Computed values

Formula  Space group  System  experimental value  Theory  Result
hexagonal Co3Pt intermetallic  P-6m2  -  -  DFT-PBEsol  unit-cell edge length a 2.593 Å; unit cell dimension c 8.139 Å; ρ 13.03 g cm⁻³; average nearest-neighbor distance 2.461 Å
WS2 (tungsten disulfide)  -  two-dimensional (2D) nanosheet  -  DFT-r2SCAN  unit-cell edge length a 3.183 Å; average nearest-neighbor distance 2.410 Å; vertical distance between the top and bottom atoms 3.119 Å; shortest bond length from S to its first coordination sphere 2.410 Å; longest S bond length in the first coordination shell 2.410 Å
tetragonal BiOPS2  P4/nmm  -  -  r2SCAN+D3(BJ)  unit-cell edge length a 3.725 Å; unit cell dimension c 12.99 Å; ρ 5.897 g cm⁻³; average nearest-neighbor distance 2.271 Å; shortest bond length from S to its first coordination sphere 2.064 Å; longest S bond length in the first coordination shell 2.645 Å
Ge2Sn2S3Te  Cm  -  -  DFT-PBEsol  unit-cell edge length a 13.60 Å; b-axis lattice constant 4.006 Å; unit cell dimension c 6.984 Å; ρ 5.373 g cm⁻³; average nearest-neighbor distance 2.652 Å; conventional unit cell angle β 99.92 deg
rhombohedral CGeSn6  R3m  -  -  DFT-r2SCAN  unit-cell edge length a 4.362 Å; unit cell dimension c 43.19 Å; ρ 5.577 g cm⁻³; average nearest-neighbor distance 2.582 Å; shortest bond length from C to its first coordination sphere 2.168 Å; longest C bond length in the first coordination shell 2.168 Å
trigonal NbS5Te3W3  P3m1  -  -  r2SCAN+D3(BJ)  unit-cell edge length a 3.335 Å; unit cell dimension c 25.90 Å; ρ 7.906 g cm⁻³; average nearest-neighbor distance 2.506 Å; shortest bond length from W to its first coordination sphere 2.416 Å; longest W bond length in the first coordination shell 2.713 Å
cubic VCo3 intermetallic  Pm-3m  -  a = 3.564 Å (polycrystal, X-ray diffraction)  DFT-r2SCAN  unit-cell edge length a 3.477 Å; ρ 8.996 g cm⁻³; average nearest-neighbor distance 2.459 Å; shortest bond length from V to its first coordination sphere 2.459 Å; longest V bond length in the first coordination shell 2.459 Å
Al6Te2Se3S  P3m1  -2% biaxial strain in the (0001) plane  -  HSE06+D3  unit-cell edge length a 3.741 Å; unit cell dimension c 25.71 Å; ρ 3.656 g cm⁻³; average nearest-neighbor distance 2.473 Å; shortest bond length from Te to its first coordination sphere 2.584 Å; longest Te bond length in the first coordination shell 2.584 Å
orthorhombic Ru2AgCu3 intermetallic  Amm2  uniaxially strained by -1.5% along [001]  -  DFT-r2SCAN  unit-cell edge length a 4.486 Å; b-axis lattice constant 2.515 Å; unit cell dimension c 14.16 Å; ρ 10.41 g cm⁻³; average nearest-neighbor distance 2.515 Å; shortest bond length from Cu to its first coordination sphere 2.515 Å
triclinic C18H4Br4N4S4  P-1  external pressure of 2 GPa  -  HSE06+D3  unit-cell edge length a 6.121 Å; b-axis lattice constant 7.543 Å; unit cell dimension c 10.29 Å; ρ 2.663 g cm⁻³; average nearest-neighbor distance 1.382 Å; mean distance between the Br site and its first-shell neighbors 1.867 Å
TiNi4Pt  F-43m  at 10 GPa  -  DFT-r2SCAN  unit-cell edge length a 6.506 Å; ρ 11.52 g cm⁻³; average nearest-neighbor distance 2.428 Å; mean distance between the platinum site and the 16 closest atoms 2.727 Å
rhombohedral As3In7NSb3  R3m  -  -  DFT-r2SCAN  unit-cell edge length a 4.350 Å; unit cell dimension c 75.24 Å; ρ 5.688 g cm⁻³; average nearest-neighbor distance 2.595 Å